Computed values

Formula & Space group & System & experimental value & Theory & Remark & Calculated band-gap energy [eV] \\
\hline
(11-20) TiCdTeO$_{6}$ surface & P312, trigonal & 7.7-Å-thick slab & - & HSEsol & - & 3.5 \\
Sn$_{2}$TiZrTe$_{8}$ & Cm, monoclinic & - & - & HSE06 & - & 0.6 \\
TiNb2N3 & P-6m2 & (11-20) surface, 5.8 Å film & - & HSE06 & - & 0.0 \\
CsRb2I3Br6 & C2/m & - & - & r2SCAN+D3(BJ) & - & 2.1 \\
CuAg$_{4}$ & - & thin (0001)-oriented layer, ~11 Å thick ({111} of the parent cubic lattice), outermost Ag replaced by Pd & - & HSE06 & - & 0.0 \\
RhRuMgSi & F-43m, cubic & - & - & AM05 & - & 0.0 \\
(110) GeSi$_{2}$ surface & I4$_{1}$/amd, tetragonal & film thickness: 8.3 Å, termination: H & - & HISS & - & 2.4 \\
(010) double perovskite NiMnSc$_{2}$O$_{6}$ surface & - & 5.3-Å-thick slab & - & HISS & not the ground state & 3.5 \\
Ta$_{2}$NbZrGe$_{2}$ & P4mm, tetragonal & - & - & PBEsol+DMFT & - & 0.0 \\
(100) HgLiFrSe$_{2}$ surface & I-4m2, tetragonal & 4.4-Å-thick slab & - & HSE06 & - & 2.5 \\
Zr$_{2}$ScN$_{3}$ & P-3m1, trigonal & - & - & PBEsol & - & 0.0 \\
(11-20) Ge$_{3}$SeTe$_{2}$ surface & P3m1, trigonal & 8.2-Å-thick slab & - & LDA & - & 0.7 \\
(100) AlCuBaSi$_{2}$ surface & I-4m2, tetragonal & 8.7-Å-thick slab & - & HSE06 & - & 0.0 \\
AuIn & P63/mmc & (10-10) surface, 14.9 Å film & bulk AuIn (phase not stated): band gap = 0 eV (a metal, no gap) & HSE06 & - & 0.0 \\
SnPbMgS$_{3}$ & P3m1, trigonal & - & - & HSE06 & - & 0.5 \\
Cu$_{4}$Ge$_{2}$SeS$_{5}$ & P1, triclinic & - & - & PBEsol & doubtful: the gap is so narrow that the bands may be crossed or inverted & 0.1 \\
(10-11) Pd$_{4}$Rh surface & R-3m, rhombohedral & 9.4-Å-thick slab & - & HSE06 & - & 0.0 \\
Ge$_{3}$O$_{4}$ & - & thin (010)-oriented layer, slab thickness of about 12 Å & - & r2SCAN & - & 2.0 \\
GaAlAsSb & R3m & (11-20) surface, 4.2 Å film & - & HSE03 & - & 2.0 \\
InCu$_{8}$ & I4/mmm, tetragonal & - & - & HSE06 & - & 0.0 \\
SrAu3Si2 & C2/m & (100) surface, 21.9 Å film & - & HISS & - & 0.0 \\
Sc2ZrIn & - & (100) film, about 13 Å thick ({110} on the underlying tetragonal axes), with Er for the outermost Sc & - & PBEsol & - & 0.0 \\
β-tellurium trioxide & - & - & band gap = 3.1 eV (reanalysis of a published diffuse reflectance spectrum) & LDA & - & 1.4 \\
AgAlO2 & Pna21 & (100) surface, 13.4 Å film & bulk AgAlO2 (Pna21): band gap = 2.83 eV & HSE06 & - & 1.9 \\
BaIrSbO6 & P312 & (11-20) surface, 10.6 Å film & - & BLYP & - & 0.1 \\
Pt4Ni3Ga & I4/mmm & (100) surface, 3.8 Å film & - & PBEsol & - & 0.0 \\
cesium hexafluoroiodate(V) (CsIF$_{6}$) & R-3, rhombohedral & (11-20) face, 16.2-Å-thick slab & - & HISS & - & 6.2 \\
AlBiO4 & Cmmm & (100) surface, 13.0 Å film & - & HISS+SOC & - & 0.0 \\
(110) Pt$_{3}$Ba$_{2}$ surface & Cmce, orthorhombic & 4.9-Å-thick slab & - & HSE06 & - & 0.6 \\
TaSi2C3 & P3m1 & (11-20) surface, 7.0 Å film & - & r2SCAN & - & 0.0 \\
CaBiS2Br & C2/m & - & - & PBEsol & - & 2.0 \\
PtIr$_{8}$ & C2/m, monoclinic & - & - & SOGGA & - & 0.0 \\